DFT results

Within MACE-MPA-0 (machine-learned potential), Rb2MoO4 in C2/m (+2% uniaxial strain along [100]) is found to have a volume of 21.9 Å³ per atom. Measurements on unstrained Rb2MoO4 (C2/m) find a volume of 20.24 Å³/atom (diffraction).
Fe₂HfBaSi₂ in #99 ((100) in-plane biaxial strain of -1.6%) was studied in SevenNet-0 (machine-learned potential), where its volume equals 19.7 Å³ per atom.
Within DFT (PBE), 2H-SiC in #186 (uniaxially strained by -3% along [1-100], zero transverse strain) is found to have a lowest optical phonon at the zone centre (negative if imaginary) of 253.8 cm⁻¹ and a mean electronic relative permittivity of 7.029. When unstrained SiC (2H, P63mc) is measured, the electronic permittivity is 6.84 (along c).
hcp Cd was studied in RPBE, where its density of states within about 0.2 eV of the Fermi level equals 0.311 states/eV per atom, its mean Fermi velocity equals 11.60 10⁵ m/s, its Drude plasma energy (mean over directions) equals 7.928 eV, its Drude plasma energy (in the basal plane) equals 7.950 eV, its Drude plasma energy (along c) equals 7.883 eV and its resistivity times mean free path, ρλ (mean over directions) equals 10.83 10⁻¹⁶ Ω m².
Al₃As₂Sb in #156 was studied in DFT-LDA, where its hole mass (harmonic mean over directions) equals 0.193 m_e.
Within MACE-MPA-0 (machine-learned potential), ZnPbSeTe in #160 is found to have a lowest optical phonon at the zone centre (negative if imaginary) of 19.80 cm⁻¹.
Within HSE06 hybrid DFT, AlGa₂As₂Sb in #8 (under uniaxial strain of -2.25% in the [001] direction) is found to have a calculated band gap of 1.26 eV.
Within DFT (PBE), SnSi5C6 in Cm is found to have a volume of 11.4 Å³ per atom.